Calculated properties

* WTaZr2Si2 [#31]: MACE-MPA-0 (machine-learned potential) average volume per atom 17.4 Å³/atom
* YPd2Sn [P63/mmc]: GGA-PBEsol average volume per atom 19.6 Å³/atom [experiment: YPd2Sn (Fm-3m): volume 18.96 Å³/atom (diffraction)]